DFT results

crystal  symmetry  system  method  remark  result  lab value
Cd<sub>4</sub>SSe<sub>3</sub>  C2/m  -  HSE06  -  theoretical smallest direct gap 0.523 eV  -
RbCl2F  P4/mmm  (110) surface, 14.0 Å film  PBEsol  -  theoretical smallest direct gap 2.306 eV  -
RbLiPdF6  P312  -  HSE12s  -  theoretical smallest direct gap 5.349 eV  -
Pd<sub>2</sub>TeSe<sub>6</sub> (11-20)  P-31m  thickness t = 13.4 Å  HSE12s  -  theoretical smallest direct gap 0.943 eV  -
suredaite (PbSnS<sub>3</sub>)  -  (0 1 0)-oriented surface, thickness t = 7.8 Å  HISS  -  theoretical smallest direct gap 3.470 eV  bulk PbSnS3 (orthorhombic, Pnma): band gap 1.05 eV
In<sub>2</sub>Al<sub>2</sub>AsSb<sub>3</sub> (11-20)  P3m1  thickness t = 6.6 Å  HSE06  -  theoretical smallest direct gap 1.221 eV  -
InAl<sub>3</sub>P<sub>3</sub>As (0 1 0)  Cm  thickness t = 9.9 Å  HSE06  -  theoretical smallest direct gap 1.903 eV  -
KNa2P  Fm-3m  -  LAK  -  theoretical smallest direct gap 1.900 eV  -
Ga2AlAsTe3  Cm  (010) surface, 4.1 Å film  PBEsol  -  theoretical smallest direct gap 1.730 eV  -
1T-SnS<sub>2</sub>  -  atomically thin sheet, 5-layer-thick film  HSE06@PBE  -  theoretical smallest direct gap 2.567 eV  bulk SnS2 (P-3m1): smallest direct gap 2.88 eV (optical measurement)
ScTaO<sub>4</sub> (scandium tantalum oxide)  Pmn2<sub>1</sub>  -  LDA  -  theoretical smallest direct gap 4.098 eV  -
RuFeP4  P2/m  -  HSE06  -  theoretical smallest direct gap 1.972 eV; hole mass (harmonic mean over directions) 0.309 m_e  -
Cs2Hg3Ge2S8  P-1  (110) surface, 8.0 Å film  HSEsol  -  theoretical smallest direct gap 2.933 eV  -
MgAuBiTe3  P21/m  (110) surface, 7.8 Å film  HSE12s  -  theoretical smallest direct gap 1.599 eV  -
InBiS  C2/m  -  HSE06+D3  -  theoretical smallest direct gap 1.213 eV  -
Sc<sub>2</sub>Ge<sub>2</sub>Se<sub>5</sub> (0 1 0)  Cm  thickness t = 8.2 Å  HISS  -  theoretical smallest direct gap 2.448 eV  -
Pb3SSeTe  C2/m  -  HISS  -  theoretical smallest direct gap 0.886 eV  -
cubic CaZrF6  Fm-3m  (110) surface, 12.0 Å film  HSE06  -  theoretical smallest direct gap 7.970 eV  -
Mg<sub>2</sub>AgInS<sub>4</sub> (magnesium silver indium sulfide)  Cm  -  HSEsol  -  theoretical smallest direct gap 1.646 eV  -
SnGe3Se3Te  Cm  (010) surface, 10.1 Å film  TASK  -  theoretical smallest direct gap 1.429 eV  -
Sc<sub>4</sub>OsCl<sub>4</sub> (scandium osmium chloride)  C2/c  -  PBEsol  -  theoretical smallest direct gap 0.641 eV  -
SnTe<sub>5</sub> (tin telluride)  P2/m  (1 0 0)-oriented surface, thickness t = 5.5 Å  HSE06  -  theoretical smallest direct gap 0.881 eV  -
PbO<sub>2</sub> (lead oxide)  Pnnm  (0 1 0)-oriented surface, thickness t = 12.5 Å  rev-vdW-DF2  -  theoretical smallest direct gap 0.318 eV  -
BiSb<sub>3</sub>Te<sub>6</sub> (0 1 0)  P2<sub>1</sub>/m  thickness t = 4.3 Å  HSE06  -  theoretical smallest direct gap 1.583 eV  bulk BiSb3Te6 (alloy, R-3m): band gap 0.17 eV (FTIR absorption edge)
Ba<sub>2</sub>YO<sub>3</sub>F (1 0 0)  P4/nmm  thickness t = 8.7 Å  HSE12s  -  theoretical smallest direct gap 3.926 eV  -
CoPS  P2<sub>1</sub>/c  -  HISS  -  theoretical smallest direct gap 2.321 eV  -
NaIO<sub>3</sub> (1 0 0)  Pnma  thickness t = 6.4 Å  r2SCAN+rVV10  -  theoretical smallest direct gap 4.132 eV  -
RbMgAgTe<sub>2</sub> (rubidium magnesium silver telluride)  I-4m2  (1 0 0)-oriented surface, thickness t = 6.7 Å  HISS+SOC  -  theoretical smallest direct gap 1.359 eV  -
Al<sub>2</sub>BAs<sub>3</sub> (1 0 0)  I-4m2  thickness t = 9.4 Å  SCAN+rVV10  doubtful: the gap is so narrow that the bands may be crossed or inverted  theoretical smallest direct gap 0.817 eV  -
Li<sub>2</sub>SrAsH  Cmcm  -  HSE06  -  theoretical smallest direct gap 2.170 eV  -
GeSiS<sub>3</sub>  P2<sub>1</sub>/c  atomically thin sheet, number of layers: 1  HSE06  -  theoretical smallest direct gap 3.339 eV  -
InSbSnS (11-20)  R3m  thickness t = 4.8 Å  HSE06  -  theoretical smallest direct gap 1.941 eV  -